DFT results

- BaSrCaSeO6 [F-43m]: PBEsol volume 13.2 A^3/atom
- Cs2NaAsBr6 [Fm-3m], on the lattice of Cs2NaInBr6: HSE06 calculated E_gap 3.22 eV
- lead(IV) sulfide [I4/mcm]: HSE06 calculated direct band gap 1.402 eV
- KScSSe [P3m1]: HSE06 formation enthalpy -1.78 eV per atom
- Ti6Al3C2N [Cm], +1.2% biaxial strain in the (010) plane: r²SCAN lattice constant a 5.304 Å, unit-cell edge length b 9.033 Å, c-axis lattice parameter 7.157 Å, volumetric mass density 4.060 g/cm3, mean nearest-neighbor separation 2.288 Å, shortest C nearest-neighbour distance 2.092 Å
- Mo5W3 [P4/mmm], on the lattice of Ta5W3: PBEsol D(E) averaged from about 0.2 eV below to about 0.2 eV above EF 0.538 states/eV per atom
- A15 Nb3Si [Pm-3n], uniaxially strained by -0.5% along [110]: PET-MAD-S 1.6 (machine-learned potential) volume 16.6 A^3/atom; vs lab value: unstrained Nb3Si (Pm-3m): volume 18.79 Å³/atom (diffraction)
- Ga7AsSb6 [R3m]: PET-MAD-S 1.6 (machine-learned potential) (remark: without LO-TO splitting) top zone-centre optical mode 255 cm-1
- CoAu3 [P4/mmm]: EAM (force field) (remark: not the ground state) C44 55.73 GPa, ν (Hill average) 0.400, longitudinal acoustic velocity (polycrystalline average) 3.595 km s⁻¹, transverse wave speed cT in a polycrystalline solid 1.471 km s⁻¹, Debye temperature from elastic wave velocities 198.8 K
- ZnSbP [P3m1], on the lattice of HgSbP: optB88-vdW (remark: without LO-TO splitting) top zone-centre optical mode 325 cm-1
- CuZnAs [P63mc]: PBEsol lowest ω_opt(Γ) (< 0 if imaginary) 29.98 cm-1
- MgCd3O4 [P-43m]: r²SCAN volumetric mass density 5.870 g/cm3, mean nearest-neighbor separation 2.061 Å, lattice constant a 4.938 Å, average O-site bond length (4 nearest neighbors) 2.142 Å
- BaCaSnSb2 [Cmc21]: PBEsol volume 34.2 A^3/atom
- trigonal barium disilicide, [0001]–[1-100] shear strain: +1.8%: HSE06 (remark: without LO-TO splitting) top zone-centre optical mode 416 cm-1; vs lab value: BaSi2 (orthorhombic, Pnma): highest zone-centre phonon 486 cm⁻¹ (film, Raman microscopy)
- Sc3VP4 [P3m1]: PET-OMat-S (machine-learned potential) Voigt–Reuss–Hill shear modulus 63.42 GPa, Young's modulus (Voigt–Reuss–Hill average) 157.7 GPa, C11 156.9 GPa, C12 58.16 GPa, C13 75.81 GPa, C33 199.1 GPa
- ordered Cd0.8Zn0.2S0.4Te0.6 [R3m]: r²SCAN calculated E_gap 0.56 eV